First-principles data

1. TaSSe (space group P63mc): MACE-MPA-0 (machine-learned potential) (remark: doubtful: it includes the strain energy of another functional's geometry) energy of formation -0.93 eV/atom
2. 1T-hafnium disulfide, two-dimensional (2D) nanosheet, 1 ML: PBE0@PBE electron affinity 4.44 eV
3. bismuth oxyselenide (space group I4/mmm): GGA-PBEsol lattice constant a 3.874 Å, lattice constant c 12.15 Å, density 9.635 g/cm³, mean distance to the nearest neighbour 2.504 Å, shortest distance between two atoms 2.315 Å; vs expt.: a = 3.88, c = 12.16 Å (tetragonal layered)
4. Cd2Hg2Se3Te (space group Pm), neutral Hg vacancy (next to 3 Se and 1 Te), 32-atom cell, from the pure elements: r²SCAN (remark: doubtful: it includes the strain energy of another functional's geometry) defect formation energy 1.78 eV
5. Nb1 S1 Se1 (space group R3m): vdW-DF-cx (remark: doubtful: it includes the strain energy of another functional's geometry) energy of formation -1.09 eV/atom
6. C2 N4 Nb3 Ta3 (space group Cm): GGA-PBEsol density of states within about 0.4 eV of the Fermi level 0.334 states/eV per atom
7. WC-type molybdenum phosphide, (11-20) slab, 9.6 Å thick: GGA-PBEsol mean distance to the nearest neighbour 2.404 Å, distance between the film's outermost nuclei 8.277 Å, shortest distance between two atoms 2.356 Å
8. palladium(II) selenide (space group P63/mmc), (10-10) slab, 9.9 Å thick: LDA (remark: doubtful: it includes the strain energy of another functional's geometry) surface energy 0.74 J/m2
9. RuNiGe2 (ruthenium nickel germanide) (space group P21): GGA-PBE density of states at the Fermi level 0.150 states/eV per atom
10. Ti2TaW3 intermetallic (space group P3m1): EAM (force field) shear modulus (Hill average) 85.88 GPa, Young's modulus (Hill average) 223.0 GPa, elastic constant C11 319.5 GPa, elastic constant C12 123.5 GPa, elastic constant C13 107.6 GPa, elastic constant C33 343.4 GPa
11. Si2CGe (space group P3m1), (11-20) surface, 3.4 Å film: SevenNet-0 (machine-learned potential) surface energy 0.67 J/m2
12. ZrTiN2 (zirconium titanium nitride) (space group P4/mmm), oxygen incorporated on the nitrogen sublattice (next to 4 Ti and 2 Zr), 25% O doping: GGA-PBE density of states within about 0.4 eV of the Fermi level 0.529 states/eV per atom